| Crystal | Space group | Case | Functional | Remark | Result | measured |
|---|---|---|---|---|---|---|
| wurtzite aluminum nitride (11-20) surface | P63mc, hexagonal | film thickness 4.7 Å | AM05 | - | surface energy σ 2.60 J/m2 | - |
| Al | Fm-3m | (001) surface, 10.1 Å film | GGA-PBE | doubtful: the k-mesh, or the interpolation on it, may be too coarse | average DOS within approximately ±0.2 eV of the Fermi level 0.458 states/eV per atom | - |
| alpha-quartz germanium dioxide | P3221, trigonal | - | HSE06@PBE | - | calculated E_gap 5.05 eV | band gap 6.6 eV (hexagonal, quartz type) |
| Cr2TiS4 (chromium titanium sulfide) | C2/m, monoclinic | (001) facet, film thickness 15.8 Å | AM05 | - | WF 4.67 eV | - |
| Al2CS | R3m | - | PET-MAD-S 1.6 (machine-learned potential) | - | bulk elastic modulus 97 GPa | - |
| CsO (cesium peroxide) | Immm, orthorhombic | (010) facet, film thickness 12.7 Å | HSE06@PBE | - | calculated E_gap 2.57 eV | - |
| breithauptite (NiSb) | P63/mmc | - | r²SCAN | - | a-axis lattice constant 3.926 Å; c-axis lattice parameter 5.130 Å; crystallographic density D_x 8.752 g/cm3; ⟨d_NN⟩ 2.585 Å; shortest interatomic distance 2.565 Å | a = 3.91, c = 5.13 Å (NiAs type), density 8.74 g/cm³ (breithauptite, X-ray density) |
| GeSi4Sn | Imm2, orthorhombic | - | PET-MAD-S 1.6 (machine-learned potential) | - | mean atomic volume 22.6 Å^3/atom | - |
| ordered Sc0.75Al0.25N | I4/mmm, tetragonal | Zr at the Sc position (site 2 of 2), substituted fraction x = 1/12 | revTPSS | - | calculated widest gap in the density of states around E_F 0.328 eV; calculated HOMO-LUMO energy gap ΔE_HL 0.000 eV | - |
| CsMgF3 (cesium magnesium fluoride) | Pm-3m, cubic | - | PET-MAD-S 1.6 (machine-learned potential) | - | highest phonon frequency at q = 0 for the cell used in the calculation 400.9 cm^-1 | - |
| MgPd5P (magnesium palladium phosphide) | P4/mmm, tetragonal | - | GGA-PBE | doubtful | average DOS within approximately ±0.4 eV of the Fermi level 0.332 states/eV per atom | - |
| Sc3RuC4 (scandium ruthenium carbide) | Immm, orthorhombic | - | r²SCAN | - | E_form -0.66 eV atom⁻¹ | - |
| rhombohedral bismuth triiodide | - | 2D slab, 2-layer slab | r²SCAN+D3(BJ) | - | directionally averaged hole effective mass (harmonic mean) 2.531 m0 | - |
| InAlO3 | C2/m | - | PBE+D3(BJ) | - | E_form -2.29 eV atom⁻¹ | - |
| GeC (germanium carbide) | P63/mmc, hexagonal | 2D slab, 1L | LDA | - | electron affinity χ 2.65 eV | - |
| HfWO4 (hafnium tungsten oxide) | Cmmm, orthorhombic | - | CHGNet 0.3.0 (machine-learned potential) | doubtful: it relaxed to a cell whose proportions differ from the given one's by over 8% | mean atomic volume 12.7 Å^3/atom | - |
| silver subfluoride (Ag2F) | - | C at the F position, 11.1% C-doped | GGA-PBEsol | - | a-axis lattice constant 2.982 Å; c-axis lattice parameter 5.595 Å; average nearest-neighbor distance at the 6-coordinate dopant site 2.270 Å; ΔV_atom/V_atom -0.165 % | - |
| chalcopyrite ZnSnP2 | I-42d | (110) surface, 7.9 Å film | PBE+D3 | - | ionisation energy 5.15 eV | ZnSnP2 (I-42d): ionisation energy 5.2 eV |
| ordered Ge0.75Si0.25 | P3m1, trigonal | neutral Ge monovacancy (site 2 of 6), supercell of 32 atoms | GGA-PBEsol | - | avg. 1NN radial relaxation around the defect (+ outward, − inward) -0.315 Å; maximum host-atom displacement 0.340 Å | - |
| HfS2Se2Sn | P2/m, monoclinic | 2D slab, 1L | r²SCAN+D3(BJ) | - | E_form -1.00 eV atom⁻¹ | - |
| Al3AsBiSb | P3m1, trigonal | - | HSE | - | calculated E_gap 0.52 eV | - |
| PtNiSi2 | P4mm | - | r²SCAN | - | a-axis lattice constant 3.288 Å; c-axis lattice parameter 4.834 Å | - |
| β-ruthenium tetraphosphide (001) surface | P-1, triclinic | film thickness 11.6 Å | LDA | - | surface energy σ 1.87 J/m2 | - |
| PtNiGe2 | Pmc21 | (010) surface, 11.9 Å film | LDA | - | average DOS within approximately ±0.2 eV of the Fermi level 0.496 states/eV per atom | - |